First-principles data

| crystal | space group | case | functional | remark | result | observed |
|---|---|---|---|---|---|---|
| NiPdPt₆Ge₄ | Pm, no. 6 | - | PBEsol | - | mean density of states in a window of roughly ±0.4 eV centred on EF 0.310 states/eV per atom | - |
| Cs3MoO8 | I-42m | - | HSE06 | - | magnetic moment 0.08 Bohr magnetons per atom | - |
| monoclinic Ga₂S₃ | - | under +1.12% shear between [001] and [010] | r²SCAN | - | average electron effective mass 0.28 m_0 | - |
| CeAuGe | P6₃mc, no. 186 | -2.4% biaxial strain in (112̄0), no Poisson relaxation | PBEsol | doubtful: the average over energy may be far from the value at the Fermi level itself, and can even change the other way | mean density of states in a window of roughly ±0.2 eV centred on EF 2.603 states/eV per atom | - |
| PbNb2S6 | P-31m | - | LDA | - | mean density of states in a window of roughly ±0.2 eV centred on EF 0.086 states/eV per atom | - |
| GaAlB₂As₄ | Imm2, no. 44 | - | r²SCAN | - | average electron effective mass 0.21 m_0 | - |
| BClBrI | P21/m | -0.5% biaxial strain in the (010) plane | evGW0@r²SCAN | - | theoretical band gap 6.68 eV | - |
| Mg₄SiGe₃P₂As₆ | P1, no. 1 | [001] axis strained uniaxially by -1.5% | PBEsol | - | directional harmonic mean hole mass ⟨1/mh*⟩⁻¹ 0.207 m_0; E_strain 1.094 meV atom⁻¹; σ (uniaxial, tension positive) -0.984 GPa | - |
| Cs2NaVClF5 | I4mm | spins alternating (001) planes | PBEsol | - | maximum spin magnetic moment on a single atom 1.778 μ_B; ΔE with respect to the FM-initialized state -0.35 meV per V atom | - |
| Mn₃Al₅ | Cmmm, no. 65 | +0.75% (001) biaxial strain | PET-OMat-S (machine-learned potential) | - | E_strain 0.887 meV atom⁻¹; average of the two in-plane principal stresses (tension taken as positive) 1.350 GPa | - |
| RaSr4O5 | C2/m | - | PET-MAD-S 1.6 (machine-learned potential) | without LO-TO splitting | top zone-centre optical mode 395 cm-1 | - |
| ZnTe | P6422 | -2% biaxial strain in the (10-10) plane | TASK | - | theoretical minimum direct band gap 1.495 eV | unstrained ZnTe (F-43m): band gap 2.26 eV |
| ZrPdNiAl | P6̄m2, no. 187 | - | PBEsol+DMFT | - | maximum long-time d-shell magnetic moment in the paramagnetic phase 0.055 μ_B; highest instantaneous on-site magnetic moment of the d electrons 1.017 μ_B; effective mass enhancement 1.070 | - |
| In2S2Se | R-3m | - | r²SCAN+D3(BJ) | - | average electron effective mass 0.25 m_0 | - |
| KYIn₂Cl₆ | R3, no. 146 | under +4.5% shear between [11̄00] and [0001] | MACE-MPA-0 (machine-learned potential) | - | E_strain 1.073 meV atom⁻¹; shear component of the stress tensor 0.220 GPa | - |
| Rb₂Au₆SnPb | R3m, no. 160 | - | r²SCAN | - | mean atomic volume 29.1 Å³/atom | - |
| TiCo₂RuSi₅ | P3m1, no. 156 | - | RPA@r²SCAN | - | heat of formation -0.32 eV atom⁻¹ | - |
| Ta₆WSi | Pm3̄, no. 200 | - | optB88-vdW | - | mean atomic volume 17.4 Å³/atom | - |
| K₂Li₂HfS₄ | C2/m, no. 12 | - | HSE06 | - | theoretical minimum direct band gap 2.464 eV; G_VRH 24.42 GPa; Hill-averaged Young's modulus 60.71 GPa; isotropic Poisson ratio (VRH) 0.243; longitudinal sound speed in the polycrystalline material 4.579 km/s; polycrystalline shear wave velocity 2.667 km/s | - |
| TiSnN₂H₂ | P4mm, no. 99 | - | r²SCAN | - | mean density of states in a window of roughly ±0.2 eV centred on EF 0.222 states/eV per atom | - |
| Mg3La3Pt2Ag | P-62m | - | LDA | - | mean density of states in a window of roughly ±0.2 eV centred on EF 0.766 states/eV per atom | - |
| GaBr₂I | C2/m, no. 12 | - | DD-PBE0 | - | theoretical band gap 4.66 eV | - |
| PbSiGe2 | Pmm2 | - | r²SCAN | - | B0 57 GPa | - |
| Nb₂VNi | Ama2, no. 40 | [010] axis strained uniaxially by +0.8% | r²SCAN | - | unit-cell parameter a 4.980 Å; unit cell dimension b 7.017 Å; unit-cell parameter c 6.908 Å; density ρ 8.129 g/cm^3; ⟨dNN⟩ 2.521 Å; smallest first-neighbour distance of vanadium 2.446 Å | - |